With PW91, we obtain for PbTiO3 (lead titanate) in Amm2 (on the lattice of BaTiO3) a calculated band gap of 1.98 eV. Calculations on FeCoPt2 in Fm-3m with DFT (PBEsol) (remark: not the ground state) yield an average DOS within approximately ±0.2 eV of the Fermi level of 1.451 states/eV per atom, an average Fermi velocity of 2.471 10⁵ m/s, a near-E_F spin polarization of -82.12 % and a maximum site-projected spin moment of 2.991 μ_B. With DFT (PBEsol), we obtain for a sheet of HfSnS4 a conduction band minimum below the vacuum level of 6.34 eV. With DFT (PBEsol), we obtain for delafossite silver indium oxide in R-3m a Voigt–Reuss–Hill shear modulus of 31.62 GPa, a Young's modulus (Voigt–Reuss–Hill average) of 87.42 GPa, an elastic stiffness c11 of 170.6 GPa, an elastic stiffness c12 of 73.18 GPa and an elastic stiffness c13 of 90.61 GPa. With DFT-LDA, we obtain for TaNbO5 in I4mm (remark: doubtful: it includes the strain energy of another functional's geometry) a formation energy from the elements of -2.91 eV/atom. With PBE+U, we obtain for La3CoTiO8 in Cmcm a maximum site-projected spin moment of 2.980 μ_B. Calculations on ordered GaSe0.5S0.5 in P-6m2 (-1.5% biaxial strain in the (0001) plane) with PBE+D3(BJ) yield a strain along the (0001) plane normal of 0.872 %. With r²SCAN+rVV10, we obtain for FeCo3 in Pm-3m a calculated band gap of 0.00 eV. With DFT (PBEsol), we obtain for Nb2TiTaO8 in Cm (on the lattice of Nb2TiVO8) an average nearest-neighbor distance ⟨d_NN⟩ of 1.901 Å and an average Ta-site bond length (6 nearest neighbors) of 2.012 Å. Calculations on an ultrathin sheet of GeP (germanium phosphide) with DFT (PBEsol) (remark: without LO-TO splitting) yield a highest phonon wavenumber at q = 0 (without LO–TO splitting) of 369 cm-1. With DFT (PBE), we obtain for KBiO2 in R-3m a compression modulus of 67 GPa. Calculations on InGaO3 in I4/mcm (at 5 GPa) with DFT (PBEsol) yield a m_e* of 0.15 m₀. With DFT (PBEsol), we obtain for ordered Sn0.25Si0.25Ge0.5 in I-42d (-1% biaxial strain in the (001) plane) a volume of 24.3 Å^3/atom. Calculations on NbCo2Al in P4/mmm (on the lattice of MoCo2Al) with DFT (PBE) yield an average DOS within approximately ±0.2 eV of the Fermi level of 0.665 states/eV per atom, an average Fermi velocity of 4.240 10⁵ m/s, a Drude plasma energy ħω_p averaged over directions of 5.526 eV, an intraband plasma energy for polarisation parallel to the basal plane of 5.570 eV, a free-carrier plasma energy in the c direction of 5.437 eV and a bulk resistivity × MFP, directional mean of 7.803 10⁻¹⁶ Ω m². Calculations on Pd6AlBi in P4/mmm with DFT (PBEsol) yield a lattice parameter a of 3.966 Å, a cell length c of 7.885 Å, a density ρ of 11.71 g/cm^3, an average nearest-neighbor distance ⟨d_NN⟩ of 2.731 Å, a minimum distance from Bi to its nearest neighbors of 2.805 Å and a longest Bi bond length in the first coordination shell of 2.889 Å. Calculations on CdFeO2 in Pmmm with DFT (PBEsol) yield an average DOS within approximately ±0.4 eV of the Fermi level of 0.715 states/eV per atom and a maximum site-projected spin moment of 3.523 μ_B. Calculations on NaSb2 in Fd-3m with PET-OMAD-S (machine-learned potential) yield a Voigt–Reuss–Hill shear modulus of 11.64 GPa, a Young's modulus (Voigt–Reuss–Hill average) of 31.75 GPa, an elastic stiffness c11 of 47.54 GPa, an elastic stiffness c12 of 34.42 GPa, an elastic stiffness c44 of 17.09 GPa and a Poisson's ratio (Voigt–Reuss–Hill average) of 0.364. Calculations on MnCl2 (manganese(II) chloride) in C2/m (-3.6% biaxial strain in the (001) plane) with HSE06 hybrid DFT yield a maximum site-projected spin moment of 4.475 μ_B. Calculations on In (indium) in Pm-3m with DFT-LDA yield a volume of 25.9 Å^3/atom. Experimentally, In (I4/mmm) has a volume of 26.02 Å³/atom (diffraction). With DFT (PBE), we obtain for WC-type niobium nitride an average DOS within approximately ±0.2 eV of the Fermi level of 0.114 states/eV per atom, a Voigt–Reuss–Hill shear modulus of 214.3 GPa, a Young's modulus (Voigt–Reuss–Hill average) of 524.0 GPa, an elastic stiffness c11 of 568.4 GPa, an elastic stiffness c12 of 205.0 GPa and an elastic stiffness c13 of 133.0 GPa. In experiments on NbN (phase not stated), the shear modulus is 156 GPa (isotropic average). In experiments on NbN (ε, hexagonal, P63/mmc), the Young's modulus is 480 GPa. With revPBE+D3(BJ), we obtain for SnO in Pmn21 (+2% uniaxial strain along [001]) (remark: doubtful: it relaxed to a cell whose proportions differ from the given one's by over 8%) a directional harmonic mean hole mass ⟨1/m_h*⟩⁻¹ of 1.096 m₀, an energy relative to the unstrained structure of 0.718 meV per atom and a uniaxial normal stress (compression negative) of 0.650 GPa. With rSCAN, we obtain for AuCu3-type YIn3 in Pm-3m (remark: doubtful) an average Fermi velocity of 6.770 10⁵ m/s. Calculations on Zn7S2Se5 in R3m (+1.5% uniaxial strain along [0001]) with Stillinger-Weber (force field) yield a volume of 22.0 Å^3/atom. Calculations on tetragonal rutile vanadium dioxide (+0.8% biaxial strain in the (100) plane) with r2SCAN meta-GGA yield a total magnetic moment per atom of 0.33 μB per atom. Calculations on ordered GaTe0.25Se0.25S0.5 in P3m1 (+1.6% biaxial strain in the (0001) plane, other dimensions held) with HSE06@PBE yield a calculated minimum vertical band gap of 1.029 eV. With DFT (PBEsol), we obtain for CaCuP in P63/mmc (-1.5% uniaxial strain along [0001]) an average DOS within approximately ±0.2 eV of the Fermi level of 0.148 states/eV per atom, an energy relative to the unstrained structure of 1.085 meV per atom and a uniaxial normal stress (compression negative) of -1.365 GPa. Calculations on ordered WGe0.5Si0.5O4 in C2/m with r2SCAN meta-GGA yield a formation energy from the elements of -2.13 eV/atom. With DFT-LDA, we obtain for Mo4RuCo in R-3m an average DOS within approximately ±0.2 eV of the Fermi level of 1.400 states/eV per atom. Calculations on Sc2GaN3 in P-3m1 with MACE-MPA-0 (machine-learned potential) yield a volume of 10.9 Å^3/atom. With r2SCAN meta-GGA, we obtain for CaPbSn2O6 in P4/mmm a Voigt–Reuss–Hill shear modulus of 93.28 GPa, a Young's modulus (Voigt–Reuss–Hill average) of 236.8 GPa, an elastic stiffness c11 of 320.6 GPa, an elastic stiffness c12 of 97.60 GPa and an elastic stiffness c13 of 96.03 GPa. With DFT (PBE), we obtain for ordered PbS0.5Se0.5 in R-3m (+1.5% biaxial strain in the (0001) plane, other dimensions held) an energy relative to the unstrained structure of 4.705 meV per atom and a mean in-plane stress (negative in compression) of 1.576 GPa. Calculations on Fe3Rh in R-3m with DFT-LDA yield a formation energy from the elements of 0.12 eV/atom.